Calculations on GaInN2 in #160 with r2SCAN0 yield a calculated lowest direct band-gap energy E_dir of 2.171 eV. In the lab, In0.5Ga0.5N (alloy, wurtzite, P63mc) shows a band gap of 1.75 eV (film, 295 K, optical absorption).
With HSE06, we obtain for ZB indium monophosphide (-1% biaxial strain in the (110) plane) (remark: without LO-TO splitting) an ω_max(Γ) of 307 cm⁻¹. As measured, unstrained InP (zinc blende, F-43m) has a highest zone-centre phonon of 302 cm⁻¹ (confocal micro-Raman).